Benchmark for BaMn2O3 (Immm)

Volume. In the lab it is 14.23 Å³/atom (diffraction). Calculations give 14.09 Å³/atom with HSE, 13.33 Å³/atom with GGA-PBEsol, 13.78 Å³/atom with r2SCAN+rVV10, 13.96 Å³/atom with r²SCAN, 14.07 Å³/atom with GGA-PBE, 14.2 Å³/atom with r2SCAN+U and 14.21 Å³/atom with the RPA on the volume (on r2SCAN's orbitals).

Néel temperature. Experiment gives 184 K (from the heat capacity, on a single crystal). Calculations give 130 K with r2SCAN+U fit to orders, Monte Carlo.